Computed values

Task: estimate the SevenNet-0 (machine-learned potential) result for RuTiSr2O6 (I4/m, #87) (remark: without LO-TO splitting).
Answer: top zone-centre optical mode 727 cm-1

Task: estimate the GGA-PBE result for a 2D slab of TiHf3SSe7 (+4% biaxial strain in its plane).
Answer: E_vac − E_CBM 5.48 eV

Task: estimate the GGA-PBEsol result for hieratite (K2SiF6).
Answer: atomic volume 14.7 Å³/atom
In experiments on it, the volume is 14.95 Å³/atom (298 K, diffraction).

Q: What does GGA-PBEsol give for Hf2SiGeO8 (Pmmm, #47)?
A: The hole effective mass (harmonic mean over directions) is 2.271 mₑ.

Q: What does GGA-PBEsol give for Zr3HfO8 (P-4m2) (+0.75% biaxial strain in the (001) plane)?
A: The calculated Eg is 3.92 eV.

Task: estimate the GGA-PBEsol result for Co2RhTa (P4/mmm, #123).
Answer: ΔEf -0.37 eV per atom

Q: What does GGA-PBE give for a sheet of C (+1% uniaxial strain in its plane, at right angles to a shortest lattice vector)?
A: The vertical distance between the top and bottom atoms is 0.000 angstrom.

Q: What does GGA-PBE give for α-quartz SiO2 (P3221)?
A: The atomic volume is 13.4 Å³/atom.
Experimentally, it has a volume of 12.56 Å³/atom (diffraction).

Task: estimate the GGA-PBE result for VTi3Si4 (Pmmm, #47) (-3% biaxial strain in the (010) plane).
Answer: calculated Eg 0.00 eV

Task: estimate the GGA-PBEsol result for NbLaSr2O6 (Pmm2, #25) (+3% biaxial strain in the (001) plane).
Answer: E_strained − E_unstrained 9.074 meV atom⁻¹ and average in-plane normal stress (+ tensile, − compressive) 2.687 GPa

Q: What does GGA-PBE give for Ca2ZrTiO6 (Amm2)?
A: The atomic volume is 13.9 Å³/atom.

Q: What does AM05 give for ordered Li3P0.5As0.5 (P-6m2, #187) (+1.5% biaxial strain in the (10-10) plane)?
A: The hole effective mass (harmonic mean over directions) is 0.487 mₑ, the E_strained − E_unstrained is 2.033 meV atom⁻¹ and the average in-plane normal stress (+ tensile, − compressive) is 1.316 GPa.

Q: What does GGA-PBEsol give for a 2D slab of Pt2TiS2Se4 (+1% uniaxial strain along a shortest lattice vector) (remark: doubtful)?
A: The E_vac − E_CBM is 4.94 eV.

Task: estimate the r²SCAN+rVV10 result for KFe2Hg9 (P6/mmm).
Answer: net magnetization 0.50 Bohr magnetons per atom

Q: What does EAM (force field) give for Au2PdPt (P2/m, #10) (-1.5% uniaxial strain along [100])?
A: The atomic volume is 15.8 Å³/atom.

Task: estimate the GGA-PBE result for CaNa2NI (P4/mmm, #123) (-3% uniaxial strain along [100]).
Answer: atomic volume 22.9 Å³/atom

Q: What does GGA-PBE give for Pt6MgCaO8 (Pm-3, #200)?
A: The cell parameter a is 5.820 angstrom, the density is 11.48 g/cc and the mean NN distance is 2.119 angstrom.

Task: estimate the LDA result for NiCoFe2 (Pmmm, #47).
Answer: maximum distance from Fe to its first-shell neighbors 2.473 angstrom

Task: estimate the GGA-PBE result for GaInY2O6 (P-6m2, #187).
Answer: hole effective mass (harmonic mean over directions) 1.227 mₑ

Q: What does revPBE give for SnHfSr2O6 (P4/mmm, #123) (at 5 GPa)?
A: The conduction-band effective mass is 0.33 mₑ.

Q: What does LAK give for IrRu2HfO8 (P2/m, #10)?
A: The density of states within about 0.4 eV of the Fermi energy is 0.468 states/eV per atom.

Q: What does WC give for Pd2Lu (I4/mmm, #139)?
A: The density of states within about 0.2 eV of the Fermi energy is 0.589 states/eV per atom.

Task: estimate the GGA-PBE result for V3C2F (P-4m2, #115) (-2.4% biaxial strain in the (001) plane) (remark: doubtful).
Answer: E_strained − E_unstrained 12.12 meV atom⁻¹

Task: estimate the r²SCAN result for Pt3Cu8Ni (I-4m2, #119).
Answer: calculated Eg 0.00 eV